Simulation summary

Calculations on ZnHgS2 (space group P3m1) with Stillinger-Weber (force field) yield an elastic constant C44 of 22.90 GPa, a Poisson's ratio (Hill average) of 0.354, a longitudinal speed of sound in a polycrystal of 4.498 km/s, a transverse speed of sound in a polycrystal of 2.139 km/s and an elastic Debye temperature of 254.4 K.
With SevenNet-0 (machine-learned potential), we obtain for MnFeNi6 (space group P4/mmm) an elastic constant C44 of 73.45 GPa.
Calculations on ordered KCl0.2Br0.8 (space group #139) with SevenNet-l3i5 (machine-learned potential) yield an elastic constant C44 of 5.17 GPa, a Poisson's ratio (Hill average) of 0.277, a longitudinal speed of sound in a polycrystal of 3.063 km/s, a transverse speed of sound in a polycrystal of 1.703 km/s and an elastic Debye temperature of 169.7 K. When KCl0.2Br0.8 (alloy, Fm-3m) is measured, the Debye temperature is 180 K (single crystal, calorimetric, specific heats).
Calculations on RbLaAu4O8 (space group #82) with MACE-MPA-0 (machine-learned potential) yield an elastic constant C44 of 36.56 GPa, a Poisson's ratio (Hill average) of 0.333, a longitudinal speed of sound in a polycrystal of 3.852 km/s, a transverse speed of sound in a polycrystal of 1.929 km/s and an elastic Debye temperature of 260.4 K.
Calculations on rock salt VC (space group #225) with GGA-PBE yield an elastic constant C44 of 187.3 GPa, a Poisson's ratio (Hill average) of 0.221, a longitudinal speed of sound in a polycrystal of 10.05 km/s, a transverse speed of sound in a polycrystal of 6.017 km/s and an elastic Debye temperature of 953.5 K. In the lab, it shows a Poisson's ratio of 0.22 (298 K).
With LDA, we obtain for NiO (space group Fm-3m) (remark: doubtful) an elastic constant C44 of 38.77 GPa, a Poisson's ratio (Hill average) of 0.404, a longitudinal speed of sound in a polycrystal of 6.724 km/s, a transverse speed of sound in a polycrystal of 2.705 km/s and an elastic Debye temperature of 450.6 K. When it is measured, the C44 is 110 GPa, the Poisson's ratio is 0.28 (single crystal, 298 K), the longitudinal speed of sound is 6.58 km/s (298 K), the transverse speed of sound is 3.65 km/s (298 K) and the Debye temperature is 578 K (NaCl structure, from elastic constants, from measured elastic constants).
Calculations on LuInN2 (space group #123) with GGA-PBE yield an elastic constant C44 of 118.3 GPa.
Calculations on Cd3Hg3SSe5 (space group P3m1) with GGA-PBE (remark: doubtful) yield an elastic constant C44 of 11.86 GPa, a Poisson's ratio (Hill average) of 0.368, a longitudinal speed of sound in a polycrystal of 3.106 km/s, a transverse speed of sound in a polycrystal of 1.419 km/s and an elastic Debye temperature of 153.9 K.
With PET-MAD-S 1.6 (machine-learned potential), we obtain for HfGeSi4N8 (space group #160) an elastic constant C44 of 180.2 GPa.
With MACE-MPA-0 (machine-learned potential), we obtain for Cd2Hg2S3Se (space group P3m1) an elastic constant C44 of 11.50 GPa, a Poisson's ratio (Hill average) of 0.366, a longitudinal speed of sound in a polycrystal of 3.260 km/s, a transverse speed of sound in a polycrystal of 1.496 km/s and an elastic Debye temperature of 166.0 K.
With SevenNet-l3i5 (machine-learned potential), we obtain for BaPt2Se3 (space group #92) an elastic constant C44 of 8.87 GPa and a Poisson's ratio (Hill average) of 0.440.
Calculations on ordered GaP0.4As0.4Sb0.2 (space group #160) with GFN1-xTB (tight binding) yield an elastic constant C44 of 24.76 GPa.
With PET-OMAD-S (machine-learned potential), we obtain for In3GaAl2N6 (space group #156) an elastic constant C44 of 53.77 GPa, a Poisson's ratio (Hill average) of 0.311, a Vickers hardness (empirical estimate) of 10.19 GPa, a longitudinal speed of sound in a polycrystal of 6.488 km/s, a transverse speed of sound in a polycrystal of 3.400 km/s and an elastic Debye temperature of 480.4 K.
With PET-MAD-S 1.6 (machine-learned potential), we obtain for ordered NbMoGe0.5Si3.5 (space group #99) an elastic constant C44 of 189.7 GPa, a Poisson's ratio (Hill average) of 0.140, a longitudinal speed of sound in a polycrystal of 7.761 km/s, a transverse speed of sound in a polycrystal of 5.022 km/s and an elastic Debye temperature of 679.6 K.
Calculations on Hf4AlN3 (space group #194) with PET-MAD-S 1.6 (machine-learned potential) yield an elastic constant C44 of 150.9 GPa.
Calculations on Re3P (space group #121) with PET-OMat-S (machine-learned potential) yield an elastic constant C44 of 71.02 GPa.
Calculations on Au2SrSnO4 (space group #164) with MACE-MPA-0 (machine-learned potential) yield an elastic constant C44 of 12.83 GPa, a Poisson's ratio (Hill average) of 0.359, a longitudinal speed of sound in a polycrystal of 3.236 km/s, a transverse speed of sound in a polycrystal of 1.518 km/s and an elastic Debye temperature of 195.0 K.
Calculations on ordered Cd0.2Zn0.8Te (space group #160) with SevenNet-l3i5+D3(BJ) (machine-learned potential) yield an elastic constant C44 of 14.23 GPa.
Calculations on SrZnAl2As (space group P3m1) with MACE-MPA-0 (machine-learned potential) yield an elastic constant C44 of 5.74 GPa, a Poisson's ratio (Hill average) of 0.399, a longitudinal speed of sound in a polycrystal of 3.609 km/s, a transverse speed of sound in a polycrystal of 1.480 km/s and an elastic Debye temperature of 174.0 K.
With GGA-PBE, we obtain for B2 YAu (space group Pm-3m) (on the lattice of YZn) an elastic constant C44 of 36.98 GPa, a Poisson's ratio (Hill average) of 0.332, a longitudinal speed of sound in a polycrystal of 3.681 km/s, a transverse speed of sound in a polycrystal of 1.847 km/s and an elastic Debye temperature of 216.6 K.
Calculations on NbIrCo2 (space group #123) with MACE-MPA-0 (machine-learned potential) yield an elastic constant C44 of 160.7 GPa, a Poisson's ratio (Hill average) of 0.305, a longitudinal speed of sound in a polycrystal of 5.946 km/s, a transverse speed of sound in a polycrystal of 3.151 km/s and an elastic Debye temperature of 443.4 K.
With MACE-MPA-0 (machine-learned potential), we obtain for Al2NbRu3 (space group #123) an elastic constant C44 of 104.0 GPa, a Poisson's ratio (Hill average) of 0.270, a longitudinal speed of sound in a polycrystal of 6.588 km/s, a transverse speed of sound in a polycrystal of 3.697 km/s and an elastic Debye temperature of 501.9 K.
With PET-OMat-S (machine-learned potential), we obtain for TiCoNiSi6 (space group P3m1) an elastic constant C44 of 87.31 GPa.
Calculations on ordered Sc0.2Ga0.4Al0.4N (space group #160) with SevenNet-l3i5 (machine-learned potential) yield an elastic constant C44 of 36.81 GPa, a Poisson's ratio (Hill average) of 0.329, a longitudinal speed of sound in a polycrystal of 7.798 km/s, a transverse speed of sound in a polycrystal of 3.935 km/s and an elastic Debye temperature of 575.3 K.
With GGA-PBEsol, we obtain for CsCl-type PdLi an elastic constant C44 of 50.07 GPa, a Poisson's ratio (Hill average) of 0.340, a longitudinal speed of sound in a polycrystal of 4.136 km/s, a transverse speed of sound in a polycrystal of 2.038 km/s and an elastic Debye temperature of 290.4 K.
Calculations on ordered AlAs0.5Sb0.5 (space group #160) with PET-MAD-S 1.6 (machine-learned potential) yield an elastic constant C44 of 29.23 GPa.
With GFN1-xTB (tight binding), we obtain for 4H-Ge an elastic constant C44 of 27.77 GPa, a Poisson's ratio (Hill average) of 0.308, a Vickers hardness (empirical estimate) of 4.630 GPa, a longitudinal speed of sound in a polycrystal of 4.727 km/s, a transverse speed of sound in a polycrystal of 2.489 km/s and an elastic Debye temperature of 285.8 K. In experiments on Ge (Fd-3m), the microindentation hardness is 800 kgf/mm² (single crystal), the longitudinal speed of sound is 5400 m/s (low frequency), the transverse speed of sound is 3.26 km/s and the Debye temperature is 362 K (value at 0 K). In experiments on Ge (diamond cubic, Fd-3m), the Poisson's ratio is 0.278 (125 to 375 K).
Calculations on CdZnSe2 (space group P-4m2) with Stillinger-Weber (force field) yield an elastic constant C44 of 30.72 GPa, a Poisson's ratio (Hill average) of 0.287, a longitudinal speed of sound in a polycrystal of 4.216 km/s, a transverse speed of sound in a polycrystal of 2.304 km/s and an elastic Debye temperature of 261.2 K.
Calculations on ordered HgS0.8Se0.2 (space group #160) with Stillinger-Weber (force field) yield an elastic constant C44 of 20.71 GPa, a Poisson's ratio (Hill average) of 0.342, a longitudinal speed of sound in a polycrystal of 3.492 km/s, a transverse speed of sound in a polycrystal of 1.713 km/s and an elastic Debye temperature of 194.1 K.
Calculations on CdSnSeTe (space group #156) with PET-MAD-S 1.6 (machine-learned potential) yield an elastic constant C44 of 11.57 GPa and a Poisson's ratio (Hill average) of 0.412.
Calculations on CeNiPdAl3 (space group #194) with PET-OMat-S (machine-learned potential) yield an elastic constant C44 of 73.24 GPa, a Poisson's ratio (Hill average) of 0.250, a longitudinal speed of sound in a polycrystal of 5.575 km/s, a transverse speed of sound in a polycrystal of 3.220 km/s and an elastic Debye temperature of 411.7 K.
With SevenNet-l3i5 (machine-learned potential), we obtain for Al3NP2 (space group #119) an elastic constant C44 of 64.63 GPa, a Poisson's ratio (Hill average) of 0.295, a Vickers hardness (empirical estimate) of 6.618 GPa, a longitudinal speed of sound in a polycrystal of 7.533 km/s, a transverse speed of sound in a polycrystal of 4.062 km/s and an elastic Debye temperature of 531.9 K.